Computed values

| compound | symmetry | case | theory | remark | result | expt. |
|---|---|---|---|---|---|---|
| NaClF6 | R-3 | - | LDA | doubtful: it relaxed to a cell whose proportions differ from the given one's by over 8% | compression modulus 39 GPa | - |
| Pb6S5Se | P-3m1 | - | LDA | - | lowest optical phonon frequency at Γ (imaginary shown as negative) 30.26 cm^-1 | - |
| Hf2NiSn3 | R-3m | on the lattice of Hf2NiAl3 | PET-OMat-S (machine-learned potential) | without LO-TO splitting | top zone-centre optical mode 396 cm^-1 | - |
| C40 VSi2 | P6_222 | -1% biaxial strain in the (11-20) plane | MACE-MPA-0 (machine-learned potential) | - | volume 12.4 Å3/atom | unstrained VSi2 (P6422): volume = 12.82 Å³/atom (diffraction) |
| GaB2NAs2 | P3m1 | - | HSE | - | cell parameter a 3.319 Å; unit-cell edge length c 8.189 Å; density ρ 5.426 g/cc; mean nearest-neighbour distance 1.880 Å; minimum first-shell distance around N 1.562 Å; longest N bond length in the first coordination shell 1.562 Å | - |
| Pb4Cd2S3Se3 | C2/m | - | HSE | - | lowest optical phonon frequency at Γ (imaginary shown as negative) -50.76 cm^-1 | - |
| IrAl2 | Immm | - | GGA-PBEsol | - | density of states N(E) averaged over approximately EF ± 0.2 eV 0.183 states/eV per atom; avg. Fermi velocity vF 7.767 10⁵ m/s; G_Hill 119.9 GPa; E_VRH 298.2 GPa; Poisson's ratio (Voigt–Reuss–Hill average) 0.244; vL (polycrystal) 6.026 km s⁻¹ | - |
| Sc3Sb2Se | Immm | -3.6% uniaxial strain along [100], other dimensions held | HSE | - | calculated band-gap energy 0.00 eV | - |